Simulation summary

LuNi5 (P6/mmm), -2.4% biaxial strain in the (11-20) plane / PBEsol / volume: 12.4 Å³ per atom [lab value: unstrained LuNi5 (P6/mmm): volume = 13.39 Å³/atom (diffraction)]
β-MoSi2, ε_[1-100] = +2.4%, uniaxial / PET-OMAD-S (machine-learned potential) / volume: 13.4 Å³ per atom [lab value: unstrained MoSi2 (I4/mmm): volume = 13.42 Å³/atom (diffraction)]
Si2SSe3 (C2) / HSE06+D3(BJ) / calculated band gap: 3.32 eV
BO2N (Pmm2) / PBE / volume: 9.5 Å³ per atom
CsCl-type RuZr, pressurized to 6 GPa / PBEsol / density of states within about 0.2 eV of the Fermi level: 0.295 states/eV per atom / mean Fermi velocity: 6.634 10⁵ m/s / Drude plasma energy (mean over directions): 5.161 eV / resistivity times mean free path, ρλ (mean over directions): 14.88 10⁻¹⁶ Ω m²
WMoSe2Te2 (Imm2), +3% uniaxial strain along [001] / rVV10 / calculated band gap: 0.50 eV
PbCdSSe (R3m), +1.5% biaxial strain in the (0001) plane / PBE0 / calculated band gap: 1.82 eV
cubic HgCu3C (Pm-3m) / MACE-MPA-0 (machine-learned potential) / lowest optical phonon at the zone centre (negative if imaginary): 81.04 cm⁻¹
orthorhombic GaCsOS (Pmm2), lattice fixed to that of CsGaOSe / rSCAN / density of states within about 0.2 eV of the Fermi level: 0.040 states/eV per atom
wurtzite SiC, ε_[0001] = -1%, uniaxial / r2SCAN / mean electron mass: 0.35 electron masses [lab value: unstrained SiC (α, wurtzite, P63mc): electron mass = 0.6 m_e]
orthorhombic PdNi3 (Cmmm), pressurized to 4 GPa / PBE / net moment: 0.53 μB per atom [lab value: Ni0.75Pd0.25 (alloy, Fm-3m) at ambient pressure: saturation moment per atom = 0.59 μB]
orthorhombic AlGa3As3Sb (Pmm2) / PET-MAD-S 1.6 (machine-learned potential) / elastic Debye temperature: 315.7 K
Hf2ZrTi2S10, sheet, -1% uniaxial strain in its plane, at right angles to a shortest lattice vector / PBEsol / lattice constant a: 6.104 Å / lattice constant b: 17.40 Å / mean distance to the nearest neighbour: 2.447 Å / height between the outermost atoms: 2.904 Å / shortest distance from S to its first shell of neighbours: 2.418 Å / longest distance from S to its first shell of neighbours: 2.536 Å
rhombohedral PdCo3Si4 (R3), (10-10) plane strained biaxially by +2%, remaining dimensions unchanged / r2SCAN / density of states within about 0.2 eV of the Fermi level: 0.425 states/eV per atom
monoclinic ReCoCd2O6 (P21/c) / PBE+U / largest spin moment on one atom: 2.690 μB
cubic AlAgPtNi (F-43m) / PET-OMat-S (machine-learned potential) / energy of formation: -0.34 eV per atom
monoclinic TaScPb2S6 (C2/m) / PBE / hole mass (harmonic mean over directions): 0.489 m_e
Ru2IrNiSi8 (P2/m), -1% biaxial strain in the (001) plane / r2SCAN / longest distance from Si to its first shell of neighbours: 3.008 Å / strain normal to the (001) plane: 1.686 %
orthorhombic In4GdNa7 (C2221) / PBE+U / lattice constant a: 9.011 Å / lattice constant b: 13.14 Å / lattice constant c: 12.19 Å
orthorhombic Sn4Pt (Ccce), ε_[001] = -3%, uniaxial / r2SCAN / lattice constant b: 11.63 Å / density: 9.402 g/cm³ / mean distance to the nearest neighbour: 2.796 Å / shortest distance from Sn to its first shell of neighbours: 2.796 Å / longest distance from Sn to its first shell of neighbours: 2.803 Å / mean transverse strain: 1.016 % [lab value: Sn4Pt (Ccce): a = 6.404, b = 11.309, c = 6.365 Å (single crystal, 100 K, single-crystal X-ray diffraction, on the paper's own axes)]
Pb2TiRuO6 (I4/m) / PBE / volume: 12.5 Å³ per atom
Mg2Cd3Hg3S8 (P222) / HSE06@PBE / calculated smallest direct gap: 1.865 eV
trigonal ordered WS1.25Se0.75 (P3m1), -1% (0001) biaxial strain / GFN1-xTB (tight binding) / calculated smallest direct gap: 1.593 eV
tetragonal AlFeLa2O6 (P4/mmm) / HSE06 (remark: doubtful) / largest spin moment on one atom: 1.854 μB